| crystal | symmetry | case | measured | theory | remark | result |
|---|---|---|---|---|---|---|
| Fe2CoPtNi2 intermetallic | P4mm | (110)-oriented surface, film thickness 5.5 Å | - | HSE06 | - | work function 4.48 eV |
| CaYSe2F | P4/nmm | - | - | BEEF-vdW | doubtful: it includes the strain energy of another functional's geometry | formation energy per atom -2.51 eV atom⁻¹ |
| calcium magnesium nitride Ca3MgN | Pm-3m | bismuth dopant on a magnesium site, site fraction 1/8 | - | PBEsol | - | D(E) averaged from about 0.4 eV below to about 0.4 eV above EF 0.672 states/eV per atom |
| gadolinium nickel arsenide GdNi4As2 | P42/mnm | (100)-oriented surface, film thickness 3.6 Å | - | PBEsol+DMFT | 4f levels left out | calculated bandgap energy 0.00 eV |
| VMo intermetallic | Fd-3m | - | - | PBEsol | - | D(E) averaged from about 0.2 eV below to about 0.2 eV above EF 0.792 states/eV per atom; average Fermi velocity 5.605 10⁵ m/s |
| AlGaTeSe4 | I-4 | - | - | LDA | - | bulk modulus K 29 GPa |
| magnesium zinc scandium arsenide Mg5ZnSc3As6 | R3 | - | - | HSE06 | - | D(E) averaged from about 0.4 eV below to about 0.4 eV above EF 0.302 states/eV per atom |
| strontium copper oxide SrCu3O4 | Cmmm | - | - | PBEsol | doubtful | volume 13.1 Å3/atom |
| FeCo2Ge2 | Pmma | - | - | MACE-MPA-0 (machine-learned potential) | - | formation energy per atom -0.17 eV atom⁻¹ |
| barium iridium nickel arsenide BaIrNiAs2 | I-4m2 | - | - | r2SCAN+rVV10 | - | D(E) averaged from about 0.4 eV below to about 0.4 eV above EF 0.791 states/eV per atom |
| Hf6Ir5Rh | P-1 | neutral Hf interstitial, 24-atom cell, from the pure elements | - | OFR2 | doubtful: it includes the strain energy of another functional's geometry | E_form 4.84 eV |
| Mg2RuPt9 intermetallic | P4/mmm | neutral boron in an interstitial position, simulation box of 24 atoms | - | rev-vdW-DF2 | - | D(E) averaged from about 0.4 eV below to about 0.4 eV above EF 0.878 states/eV per atom |
| FePt4Ni3 intermetallic | I4/mmm | - | - | EAM (force field) | without LO-TO splitting | highest optical phonon frequency at Γ 243 cm⁻¹ |
| ordered CdSe0.2Te0.8 | Cm | - | CdSe0.2Te0.8 (alloy, F-43m): band gap = 1.43 eV (photoluminescence) | B3LYP | - | calculated maximum bandgap in the neighbourhood of the Fermi energy 1.577 eV; calculated energy gap between occupied and unoccupied states 1.577 eV |
| Mo2CoNi | I4/mmm | (100) surface, 3.7 Å film | - | PBEsol | - | surface energy per unit area 2.82 J m-2 |
| uranium monosilicide | Pnma | - | - | HISS | - | D(E) averaged from about 0.2 eV below to about 0.2 eV above EF 0.466 states/eV per atom; spin polarization near EF -5.55 %; maximum site-projected spin moment 1.912 μB |
| rock-salt PbTe | Fm-3m | Pt substituting for Pb, 1 in 16 | - | LDA | doubtful: it includes the strain energy of another functional's geometry | ΔE_sub 2.01 eV |
| HfO2 | Pbcn | - | HfO2 (monoclinic, P21/c): formation enthalpy = -1117.6 kJ/mol, or -3.861 eV/atom (298 K, combustion calorimetry) | TPSS | doubtful: it includes the strain energy of another functional's geometry | formation energy per atom -3.58 eV atom⁻¹ |
| Li2CdGeO4 | Pmn21 | Ga substituting for Ge, 1 in 4 | - | revTPSS | - | total spin magnetic moment of the cell 1 μB; maximum site-projected spin moment 0.382 μB |
| In3GaAsPSb2 | Amm2 | - | - | GAM | - | arithmetic mean of the Voigt and Reuss shear moduli 24.03 GPa; Hill Young's modulus EH 59.64 GPa; highest phonon frequency at q = 0 for the cell used in the calculation 251.7 cm⁻¹; ΔE_mix vs. Amm2 In3GaAs2Sb2 and Amm2 In3GaP2Sb2 17.03 meV per atom; isotropic Poisson ratio (VRH) 0.241; estimated Vickers hardness (empirical correlation) 3.629 GPa |
| tetragonal double perovskite barium yttrium tantalate | - | hafnium dopant on an yttrium site, site fraction 1/4 | undoped Ba2YTaO6 (Fm-3m): band gap = 4.6 eV (powder, diffuse reflectance) | mTASK | - | calculated maximum bandgap in the neighbourhood of the Fermi energy 4.685 eV; calculated energy gap between occupied and unoccupied states 0.000 eV |
| titanium tantalum vanadium silicide TiTa2VSi8 | C2 | - | - | HISS | - | D(E) averaged from about 0.4 eV below to about 0.4 eV above EF 0.318 states/eV per atom |
| ScAu2Zn intermetallic | Fm-3m | (110)-oriented surface, film thickness 4.6 Å | - | r2SCAN+D3(BJ)-ATM | - | D(E) averaged from about 0.2 eV below to about 0.2 eV above EF 0.577 states/eV per atom |
| ordered Na0.25Li0.75S | C222 | - | - | BLYP | - | hole effective mass (harmonic mean over directions) 0.806 m_e |